Relaxed structures from a DFT study of Mn on Si's site in Si3N4 (P31c)

They can include metastable forms and reference structures, such as a clean host or a free molecule. Learned potentials proposed many of the starting structures, and made any amorphous part.

A periodic cell (MnN48Si35, charge +3), relaxed in DD-RSH-CAM with forces of up to 0.12 eV/Å left:
84
Lattice="3.8763 -6.7139 5.6197 -7.7525 0 5.6197 -3.8763 -6.7139 -5.6197" pbc="T T T"
N -3.881 -6.718 -3.966
N -2.675 -8.856 -2.61
N -6.324 -6.663 -2.597
N -2.617 -4.609 -2.594
N -1.701 -11.138 -1.312
N -5.021 -9.343 -1.273
N -8.786 -6.397 -1.272
N -1.031 -6.407 -1.282
N -5.567 -4.405 -1.257
N -1.164 -2.616 -1.273
Si -3.55 -8.448 -1.182
Si -5.519 -6.133 -1.155
Si -2.548 -5.581 -1.16
N -3.867 -6.727 -1.131
Mn -1.265 -10.046 0.019
Si -6.181 -9.589 -0.005
Si -7.981 -7.264 -0.003
Si -0.235 -7.2 0.013
Si -5.213 -3.274 0.008
Si -2.307 -2.882 0.005
N -2.575 -8.841 0.223
N -6.327 -6.758 0.218
N -2.684 -4.572 0.215
N -5.552 -9.031 1.528
N -8.786 -6.999 1.524
N -1.029 -7.007 1.539
N -5.037 -4.095 1.536
N -1.689 -2.313 1.535
N -1.171 -10.816 1.591
Si -10.294 -7.839 1.634
Si -5.524 -7.309 1.646
Si -3.563 -4.986 1.646
Si -1.648 -0.592 1.648
Si 0.333 -11.736 1.66
Si -2.528 -7.847 1.671
N -3.869 -6.72 1.672
N -3.891 -11.192 2.517
N -7.755 -4.471 2.506
N -0.006 -4.477 2.501
Si -4.104 -12.875 2.815
Si -5.232 -10.154 2.803
Si -0.224 -6.152 2.818
Si -7.982 -6.149 2.801
Si -6.186 -3.826 2.803
Si 1.556 -3.823 2.769
Si -9.095 -3.437 2.823
Si -1.347 -3.434 2.807
Si -2.349 -10.548 2.864
N -6.511 -11.316 3.015
N -2.687 -8.857 3.038
N -6.333 -6.673 3.019
N 1.421 -6.687 3.01
N -2.613 -4.612 3.024
N -6.568 -2.14 3.013
N -5.048 -9.334 4.343
N -1.027 -6.412 4.342
N -5.565 -4.39 4.334
Si -6.433 -12.304 4.433
Si 2.229 -6.17 4.444
Si -5.526 -6.107 4.443
Si -3.571 -8.434 4.465
N -3.877 -6.708 4.464
Si -2.533 -5.574 4.458
Si -7.44 -1.725 4.45
N -7.744 -8.909 5.341
N 0.001 -8.949 5.321
N -3.872 -2.229 5.313
Si -6.152 -9.607 5.632
Si -0.228 -7.27 5.623
Si -5.215 -3.265 5.604
N -6.643 -11.265 5.804
N -2.617 -8.816 5.833
N 1.424 -6.753 5.832
N -6.327 -6.745 5.822
N -2.686 -4.563 5.828
N -6.489 -2.099 5.825
N -5.043 -4.093 7.134
N -5.572 -9.034 7.156
N -1.028 -7.012 7.153
N -3.88 -6.713 7.248
Si -2.537 -7.841 7.261
Si -5.525 -7.307 7.253
Si -3.571 -4.986 7.25
N -3.877 -6.721 10.059

A periodic cell (MnN48Si35, charge +1, atomic moments summing to 2.2 μB), relaxed in DD-RSH-CAM with forces of up to 0.24 eV/Å left:
84
Lattice="3.8763 -6.7139 5.6197 -7.7525 0 5.6197 -3.8763 -6.7139 -5.6197" pbc="T T T"
N -3.878 -6.724 -3.974
N -2.671 -8.867 -2.614
N -6.331 -6.671 -2.595
N -2.605 -4.609 -2.6
N -1.707 -11.198 -1.387
N -5.024 -9.338 -1.276
N -8.796 -6.39 -1.262
N -1.03 -6.387 -1.282
N -1.163 -2.614 -1.269
Si -3.547 -8.43 -1.186
N -3.869 -6.725 -1.167
Si -5.506 -6.144 -1.16
Si -2.568 -5.587 -1.163
N -5.578 -4.406 -1.242
Mn -1.231 -10.07 -0.008
Si -6.177 -9.595 0
Si -7.978 -7.262 0.004
Si -0.237 -7.155 0.026
Si -5.223 -3.273 0.021
Si -2.311 -2.885 0.009
N -2.588 -8.792 0.217
N -6.329 -6.753 0.215
N -2.687 -4.572 0.212
N -5.557 -9.027 1.534
N -8.792 -6.999 1.529
N -5.034 -4.101 1.539
N -1.688 -2.317 1.538
N -1.17 -10.845 1.645
Si -10.307 -7.843 1.632
Si -5.505 -7.293 1.641
N -1.03 -7.007 1.55
Si -3.562 -5.014 1.646
Si -1.638 -0.588 1.649
Si 0.328 -11.758 1.675
Si -2.553 -7.834 1.665
N -3.872 -6.719 1.65
N -3.889 -11.187 2.528
N -7.751 -4.47 2.503
N -0.017 -4.484 2.482
Si 1.547 -3.834 2.747
Si -4.107 -12.874 2.824
Si -5.239 -10.154 2.805
Si -7.972 -6.152 2.803
Si -0.233 -6.154 2.833
Si -6.179 -3.825 2.805
Si -9.087 -3.436 2.828
Si -1.353 -3.443 2.811
Si -2.349 -10.536 2.882
N -6.517 -11.311 3.02
N -2.681 -8.85 3.043
N -6.33 -6.68 3.021
N 1.404 -6.717 3.013
N -2.619 -4.611 3.024
N -6.562 -2.144 3.02
N -5.034 -9.331 4.342
N -5.558 -4.393 4.329
Si -6.463 -12.31 4.432
N -1.033 -6.412 4.355
Si 2.237 -6.205 4.436
Si -5.502 -6.12 4.438
Si -3.557 -8.398 4.467
N -3.88 -6.707 4.462
Si -2.56 -5.585 4.456
Si -7.432 -1.715 4.454
N -0.005 -8.952 5.329
N -7.685 -8.843 5.269
N -3.869 -2.228 5.313
Si -6.127 -9.596 5.632
Si -0.231 -7.27 5.634
Si -5.21 -3.269 5.601
N -6.678 -11.243 5.804
N -2.621 -8.816 5.841
N 1.423 -6.758 5.835
N -6.327 -6.719 5.832
N -2.68 -4.566 5.831
N -6.485 -2.11 5.826
N -5.046 -4.105 7.118
N -5.56 -9.03 7.157
N -1.033 -7.011 7.163
Si -3.572 -5.009 7.25
Si -2.56 -7.832 7.269
Si -5.503 -7.287 7.252
N -3.879 -6.712 7.269
N -3.88 -6.734 10.076

A periodic cell (MnN48Si35, charge -3, atomic moments summing to 4.2 μB), relaxed in DD-RSH-CAM:
84
Lattice="3.8763 -6.7139 5.6197 -7.7525 0 5.6197 -3.8763 -6.7139 -5.6197" pbc="T T T"
N -3.87 -6.708 -4.032
N -2.689 -8.795 -2.688
N -6.341 -6.692 -2.598
N -2.573 -4.633 -2.607
N -5.087 -9.304 -1.296
N -8.78 -6.394 -1.275
N -1.021 -6.379 -1.26
N -1.147 -2.652 -1.282
Si -3.503 -8.529 -1.16
N -3.885 -6.712 -1.223
Si -5.484 -6.137 -1.178
Si -2.575 -5.615 -1.175
N -5.635 -4.395 -1.183
Mn -1.656 -10.169 -0.134
Si -6.181 -9.584 0.002
Si -0.231 -7.291 0.014
Si -7.96 -7.246 -0.008
Si -5.238 -3.257 0.028
Si -2.303 -2.891 0.001
N -6.313 -6.747 0.214
N -2.695 -4.57 0.211
N -2.789 -8.607 0.313
N -8.764 -6.993 1.514
N -1.044 -6.964 1.55
N -1.678 -2.314 1.525
N -5.593 -9.017 1.555
Si -10.308 -7.804 1.583
N -5.02 -4.053 1.556
Si -1.617 -0.559 1.63
Si 0.284 -11.709 1.653
N -1.15 -10.909 1.744
Si -2.573 -7.774 1.686
Si -5.502 -7.279 1.652
N -3.908 -6.646 1.739
Si -3.564 -4.986 1.659
N -3.861 -11.163 2.533
N -7.73 -4.479 2.507
N 0.01 -4.485 2.535
Si -4.095 -12.843 2.821
Si -5.215 -10.147 2.824
Si -7.985 -6.159 2.83
Si -0.208 -6.17 2.821
Si -6.171 -3.828 2.811
Si -9.091 -3.456 2.787
Si -1.328 -3.438 2.823
Si -2.28 -10.517 2.865
Si 1.572 -3.793 2.921
N -6.455 -11.342 3.005
N 1.35 -6.89 3.025
N -6.334 -6.667 3.034
N -2.62 -4.589 3.035
N -6.542 -2.15 3.003
N -2.667 -8.817 3.074
N 2.509 -4.692 3.979
Si 2.288 -6.264 4.348
N -5.546 -4.385 4.332
N -5.022 -9.341 4.355
N -1.035 -6.395 4.361
Si -7.412 -1.751 4.439
Si -6.475 -12.303 4.454
Si -3.573 -8.407 4.473
N -3.882 -6.7 4.494
Si -5.515 -6.121 4.472
Si -2.565 -5.572 4.47
N -7.693 -8.871 5.262
N -0.004 -8.949 5.333
N -3.869 -2.214 5.307
Si -6.248 -9.595 5.601
Si -0.215 -7.257 5.623
Si -5.201 -3.262 5.621
N -6.552 -11.299 5.838
N 1.44 -6.768 5.798
N -2.703 -4.556 5.848
N -6.468 -2.109 5.798
N -2.617 -8.787 5.854
N -6.333 -6.667 5.866
N -5.52 -9.054 7.121
N -5.054 -4.039 7.128
Si -5.529 -7.322 7.242
N -1.024 -6.995 7.157
Si -2.567 -7.802 7.272
N -3.899 -6.698 7.291
Si -3.624 -4.973 7.304
N -3.832 -6.809 10.065
